| Crystal | Symmetry | Case | expt. | Theory | Remark | Result |
|---|---|---|---|---|---|---|
| Sc3CrO6 | R-3, #148 | - | - | r²SCAN | - | computed least direct gap 3.06 eV |
| RuO2 | Pa-3 | - | RuO2 (P42/mnm): formation enthalpy -72.8 kcal/mol (298 K) | vdW-DF-cx | - | formation energy -1.10 eV/atom |
| 2H-molybdenum(IV) selenide | - | - | electronic permittivity 17.1 (2H, in the basal plane, infrared reflectivity) | r²SCAN | - | electronic permittivity 12.1 |
| Cs2Sb | Pnma, #62 | - | a = 15.985, b = 6.319, c = 10.995 Å (diffraction, on the paper's own axes) | r²SCAN | - | lattice constant a 16.409 Å; lattice constant b 6.455 Å; lattice constant c 11.231 Å |
| alpha-germanium(II) sulfide | - | on the r2SCAN+rVV10 structure | electronic permittivity 14.8 (along c) | r²SCAN | - | electronic permittivity 10.6 |
| Lu5Ge3 | P63/mcm | - | - | GGA-PBEsol | - | volume 22.2 Å³/atom |
| C15 HoIr2 | - | - | a = 7.49 Å (C15 Cu2Mg type) | r2SCAN+D4 | - | lattice constant a 7.487 Å |
| spinel trinickel tetrasulfide | - | - | - | r2SCAN+rVV10 | - | magnetic moment 0.04 μB/atom |
| galena (lead sulphide) | Fm-3m, #225 | - | shear modulus 32.6 GPa (galena, isotropic mean value for mineral), Young's modulus 83.3 GPa (galena), Poisson's ratio 0.27 (polycrystal, PECS sintered), C11 127 GPa (rock salt, 300 K), C12 29.8 GPa (cubic) | optB86b-vdW | - | isotropic shear modulus 31.8 GPa; isotropic Young's modulus 80.7 GPa; isotropic Poisson's ratio 0.267; elastic constant C11 143 GPa; elastic constant C12 15.0 GPa; elastic constant C13 15.0 GPa |
| Hf5Sn3 | P63/mcm, #193 | - | a = 8.36, c = 5.71 Å (D8_8) | optB88-vdW | - | lattice constant a 8.417 Å; lattice constant c 5.709 Å |
| chromous chloride (CrCl2) | Pnnm, #58 | - | volume 22.88 Å³/atom (diffraction) | PBE+U | - | volume 26.3 Å³/atom |
| β-silver(I) iodide | P63mc, #186 | - | shear modulus 4.4 GPa (β), Young's modulus 12 GPa (β), Poisson's ratio 0.4 (β), C11 29.3 GPa (wurtzite, 298 K), C12 21.3 GPa (295 K), C13 19.6 GPa (wurtzite, 298 K) | revPBE | - | isotropic shear modulus 6.04 GPa; isotropic Young's modulus 16.5 GPa; isotropic Poisson's ratio 0.367; elastic constant C11 29.3 GPa; elastic constant C12 17.9 GPa; elastic constant C13 14.8 GPa |
| chalcopyrite AgFeSe2 | I-42d, #122 | - | - | BEEF-vdW | in its own antiferromagnetic order | magnetic moment 0.00 μB/atom |
| ordered Ba0.5Sr0.5TiO3 | Fm-3m, #225 | on the r2SCAN structure | Ba0.5Sr0.5TiO3 (alloy, Pm-3m): smallest direct gap 3.96 eV (film, optical transmittance) | GLLB-SC | - | computed least direct gap 3.82 eV |
| matlockite-type lead bromofluoride | - | - | - | revTPSS | - | elastic constant C33 42.5 GPa; elastic constant C44 21.7 GPa; elastic constant C66 30.8 GPa |
| α-NiS | P63/mmc | - | volume 13.71 Å³/atom (300 K, diffraction) | rev-vdW-DF2 | - | volume 13.2 Å³/atom |
| kamiokite (Fe2Mo3O8) | - | - | band gap 1.0 eV (polar hexagonal A2Mo3O8 (kamiokite type), single crystal, optical transmittance) | PBE0 | - | computed band gap 2.83 eV |
| antifluorite dimagnesium germanide | Fm-3m, #225 | on the r2SCAN structure | band gap 0.54 eV (antifluorite, 298 K) | G0W0@r2SCAN, plus r2SCAN's shift by spin-orbit coupling | - | computed band gap 0.69 eV |
| β-strontium carbodiimide | - | - | volume 17.12 Å³/atom (293 K, diffraction) | HSEsol | - | volume 16.8 Å³/atom |
| Pd3Pb | Pm-3m | - | volume 16.16 Å³/atom (diffraction) | PBE0 | - | volume 16.8 Å³/atom |
| Cs2Cd3Te4 | Ibam | - | volume 37.08 Å³/atom (diffraction) | BEEF-vdW | - | volume 41.7 Å³/atom |
| spinel CuRh2S4 | Fd-3m | - | - | rev-vdW-DF2 | - | longitudinal speed of sound 5.36 km/s; transverse speed of sound 2.44 km/s; Debye temperature 319 K |
| almandine garnet Fe3Al2Si3O12 | - | - | volume 9.54 Å³/atom (100 K, diffraction) | optB88-vdW | - | volume 9.8 Å³/atom |
| NaLuS2 | R-3m | - | - | OFR2 | - | formation energy -1.95 eV/atom |
| hypodiboric acid (H4B2O4) | P21/c, #14 | - | - | GGA-PBEsol | - | lattice constant a 7.870 Å; lattice constant b 7.523 Å; lattice constant c 7.688 Å; cell angle β 122.20 degrees |
| bcc vanadium metal | - | - | longitudinal speed of sound 6025 m/s (polycrystal), transverse speed of sound 2805 m/s (bcc, polycrystal), Debye temperature 383 K (A2) | r²SCAN | - | longitudinal speed of sound 6.00 km/s; transverse speed of sound 2.09 km/s; Debye temperature 287 K |
| orthorhombic sulfate of potash | - | - | - | r2SCANh | - | highest phonon at Γ with LO-TO splitting 1212 cm⁻¹ |
| NbMn2 | P63/mmc, #194 | - | - | vdW-DF3-opt2 | in its own antiferromagnetic order | magnetic moment 0.00 μB/atom |
| chromium trifluoride (CrF3) | R-3c, #167 | - | formation enthalpy -2.875 eV/atom (298 K) | optB88-vdW | - | formation energy -2.85 eV/atom |
| hexagonal close-packed lutecium | - | - | longitudinal speed of sound 2.765 km/s (293 K), transverse speed of sound 1.574 km/s (293 K), Debye temperature 166 K (approximate value) | OFR2 | - | longitudinal speed of sound 3.05 km/s; transverse speed of sound 1.84 km/s; Debye temperature 199 K |
| α-CsCl | Pm-3m | - | band gap 8.3 eV (CsCl type, mostly low-temperature values) | LAK | - | computed least direct gap 5.91 eV |
| iridium triantimonide (IrSb3) | Im-3, #204 | - | a = 9.253 Å (skutterudite, 298 K) | optB88-vdW | - | lattice constant a 9.412 Å |